We ran r²SCAN+rVV10 on defect chalcopyrite zinc indium telluride and found that its enthalpy of formation is -0.47 eV per atom.
When AlC2N3 in Ama2 is calculated with rev-vdW-DF2, the enthalpy of formation is 0.22 eV per atom.
When Ga2MgTe4 in I-42m is calculated with a fit to the RPA's screening (on r²SCAN's bands), the screening wavenumber is 1.14 Å⁻¹.
When PdHfTe2 in P3m1 is calculated with HSE06, the calculated lowest direct bandgap is 1.29 eV.
We ran r²SCAN on barium titanate in P4bm and found that its formation energy with respect to competing phases is -39 meV per atom.
We ran Boltzmann equation in PET-OMat, on a structure that the potential relaxed and DFT didn't on Mn2F5 in P-1 (temperature: 300) and found that its max/min LTC anisotropy at 300 K (MLIP-BTE) is 2.93, its mode-averaged relative phonon linewidth ⟨Γ/ω⟩ (MLFF + BTE, 300 K) is 7.9 %, its proportion of lattice thermal conductivity due to interband phonon tunnelling at 300 K (Boltzmann transport, machine-learned interatomic potential) is 34 %, its four-phonon scattering rate normalized to the total rate for heat-carrying phonons at 300 K (BTE with MLP force constants) is 18 % and its phonon mean free path at which the normalized cumulative κ_L reaches 0.5 (BTE with an MLFF, T = 300 K) is 3.7 nm.
When RhK3As in P4/nmm is calculated with r²SCAN, the calculated density is 2.24 g/cc, the formation energy with respect to competing phases is 27 meV per atom, the cohesive energy is 2.52 eV per atom and the D(E_F) is 0.63 per eV per atom.
We ran r²SCAN on Ru2MnP in Fm-3m and found that its total magnetic moment per atom is 1.00 μB/atom.
When IBrCl in P21/c is calculated with rev-vdW-DF2, the calculated bandgap is 0.95 eV.
We ran r²SCAN on YTcSi in P4/nmm and found that its enthalpy of formation is -0.62 eV per atom.
When Cu2ICl in P-3m1 is calculated with r²SCAN+rVV10, the VB1–VB2 splitting at the VBM is 0.00 eV, the closest approach in energy of the next band to the lowest conduction band in the vicinity of the CBM is 1.29 eV and the minimum splitting between the top two valence bands near the VBM is 0.00 eV.
When Pt2Ge in Fm-3m is calculated with r²SCAN, the enthalpy of formation is -0.39 eV per atom.
We ran r²SCAN on LuZnPO in P4/nmm and found that its V/N is 15.7 Å³ per atom.
When NaK2BP2 in R-3m is calculated with r²SCAN+rVV10, the calculated density is 1.87 g/cc and the cohesive energy is 3.18 eV per atom.
When PdCsBr3 in C2/m is calculated with r²SCAN+rVV10, the enthalpy of formation is -1.05 eV per atom.
When Rh2BaP2 in I4/mmm is calculated with r²SCAN, the minimum over directions of the r2SCAN phonon-limited resistivity ρ at 300 K is 32.32 micro-ohm cm.
Experimentally, BiI3 (R-3) has a formation enthalpy of -150 kJ/mol, or -0.39 eV per atom (at 298 K). When bismuth triiodide in P-31m is calculated with r²SCAN+rVV10, the enthalpy of formation is -0.51 eV per atom.
We ran PBE on Au4Mg3Y in Im-3m and found that its V/N is 19.8 Å³ per atom.
We ran r²SCAN on Sc2B3 in R-3m and found that its total magnetic moment per atom is 0.00 μB/atom.
We ran r²SCAN on InBi2NaO6 in R3 (temperature: 300) and found that its κ_L along the highest-κ direction at 300 K (r2SCAN, BTE) is 2.60 W/m-K, its average lattice thermal conductivity κ_L at 300 K without isotope scattering (Boltzmann transport equation, r2SCAN) is 2.47 W/m-K, its Γ_4ph/Γ_total of heat-carrying phonons at 300 K (r2SCAN, BTE) is 7 % and its MFP below which phonons contribute 50% of κ_lat at 300 K (r²SCAN, BTE) is 52.6 nm.
We ran Boltzmann equation in PET-MAD, on a structure that the potential relaxed and DFT didn't on RhNaO2 in R-3m (temperature: 300, grain: 20) and found that its proportion of lattice thermal conductivity due to interband phonon tunnelling at 300 K (Boltzmann transport, machine-learned interatomic potential) is 0.0 %, its four-phonon scattering rate normalized to the total rate for heat-carrying phonons at 300 K (BTE with MLP force constants) is 10 %, its phonon mean free path at which the normalized cumulative κ_L reaches 0.5 (BTE with an MLFF, T = 300 K) is 67.6 nm and its κ_l,avg (grain size 20 nm, 300 K, MLIP-BTE) is 10.61 W/m-K.
Experiment gives PbSO3 (scotlandite, P21/m) a density of 6.37 g/cm³ (measured specific gravity). When PbSO3 in R3m is calculated with r²SCAN, the calculated density is 5.93 g/cc, the formation energy with respect to competing phases is 170 meV per atom and the cohesive energy is 4.18 eV per atom.
We ran r²SCAN on Pd8Ti in I4/mmm and found that its flat-surface absorptance averaged over the solar spectrum is 31 %, its localized surface plasmon resonance quality factor −ε_1/ε_2 at 633 nm is 0.29, its reflectance at 633 nm is 65 %, its luminous transmittance in daylight (10 nm film) is 14 %, its reflectance contrast between polarisations at 633 nm is 1 points and its ratio of the second-largest to the largest principal plasma energy is 1.
When scheelite-type potassium pertechnetate is calculated with HSE06, the calculated bandgap is 4.77 eV.
We ran G0W0 from r²SCAN (with r²SCAN's spin-orbit coupling added) on Tl4Sn2SiO11P2 in P2_1 and found that its minimum vertical band gap from one-shot GW with spin-orbit coupling is 4.12 eV and its calculated ΔE_g (direct minus fundamental, SOC-corrected G0W0) is 0.00 eV.
We ran r²SCAN+rVV10 on CoTaTe2 in P21/c and found that its total magnetic moment per atom is 0.00 μB/atom.
We ran HSE06 on Ga2BiSe4 in P4/nnc and found that its calculated bandgap is 2.81 eV.
We ran r²SCAN on OsYH6 in I-4m2 and found that its enthalpy of formation is -0.25 eV per atom.
We ran r²SCAN on IrMg2H2 in I4/mmm and found that its calculated density is 6.32 g/cc, its cohesive energy is 3.38 eV per atom and its D(E_F) is 0.19 per eV per atom.
As measured, ZrS3 (P21/m) has an optical gap of 2.2 eV (ZrSe3 type, optical absorption). We ran HSE06 on ZrS3 in P21/m and found that its calculated bandgap is 2.01 eV.
We ran r²SCAN+rVV10 on Ho2Sb5 in P21/m and found that its spin polarization of the current (negative for minority spin) is 0.0 %, its √⟨v_F²⟩ is 3.65 10⁵ m/s, its smallest principal plasma frequency is 0.90 eV, its bulk resistivity times mean free path, ρ_0λ is 63.5 10⁻¹⁶ Ω m², its ρλ along the best axis is 44.6 10⁻¹⁶ Ω m² and its ρ × λ (worst-case axis) is 178.6 10⁻¹⁶ Ω m².
We ran r²SCAN+rVV10 on Zn2NH2F3 in C2 and found that its bulk modulus is 53 GPa.